{"compound": "trigonal Hg3Pb2S6Sn", "space_group": "P3m1", "method": "DFT (PBEsol)", "volume [Å³ per atom]": 22.5}
{"compound": "tetragonal La3Ni2S6", "space_group": "I4/mmm", "system": "-2.4% biaxial strain in the (001) plane", "method": "DFT (PBEsol)", "volume [Å³ per atom]": 20.3}
{"compound": "monoclinic Cu2ZnSiS4 (CZSiS)", "space_group": "Pc", "system": "-1.5% uniaxial strain along [100]", "method": "PET-OMat-S (machine-learned potential)", "volume [Å³ per atom]": 18.2, "experimental value": "unstrained Cu2ZnSiS4 (Pmn21): volume = 18.26 Å³/atom (296 K, diffraction)"}
{"compound": "cubic Na2O (disodium oxide)", "space_group": "Fd-3m", "system": "-2% biaxial strain in the (111) plane", "method": "r2SCAN+D3(BJ)-ATM", "volume [Å³ per atom]": 39.8, "experimental value": "unstrained Na2O (Fm-3m): volume = 14.25 Å³/atom (diffraction)"}
{"compound": "orthorhombic SO2 (sulfur(IV) oxide)", "space_group": "Aea2", "system": "+0.8% uniaxial strain along [100]", "method": "rev-vdW-DF2", "remark": "doubtful: two programs disagree under rev-vdW-DF2", "volume [Å³ per atom]": 17.3, "experimental value": "unstrained SO2 (Aea2): volume = 18.45 Å³/atom (143 K, diffraction)"}
{"compound": "Ti4ZrS10", "space_group": "P-3m1", "method": "r2SCAN+D3(BJ)", "volume [Å³ per atom]": 19.8}
{"compound": "rhombohedral As3Ga4In3Sb4", "space_group": "R3m", "method": "DFT (PBEsol)", "volume [Å³ per atom]": 28.5}
{"compound": "orthorhombic MoTi2Zn2Zr", "space_group": "Cmmm", "system": "+1.5% uniaxial strain along [001]", "method": "HSE12s", "volume [Å³ per atom]": 16.8}
{"compound": "cubic ordered NiSi0.5Ge0.5", "space_group": "Fm-3m", "system": "at 12 GPa", "method": "r2SCAN meta-GGA", "volume [Å³ per atom]": 11.1}
{"compound": "trigonal Al6Cu3Pt", "space_group": "P3m1", "system": "-1.2% biaxial strain in the (0001) plane", "method": "EAM (force field)", "volume [Å³ per atom]": 15.8}
{"compound": "LaNiO3", "space_group": "R-3c", "system": "+3% biaxial strain in the (0001) plane", "method": "r2SCAN+SOC", "volume [Å³ per atom]": 11.5, "experimental value": "unstrained LaNiO3 (R-3c): volume = 11.25 Å³/atom (diffraction)"}
{"compound": "tetragonal MnPd6Ta", "space_group": "P4/mmm", "method": "r2SCAN meta-GGA", "volume [Å³ per atom]": 15.0}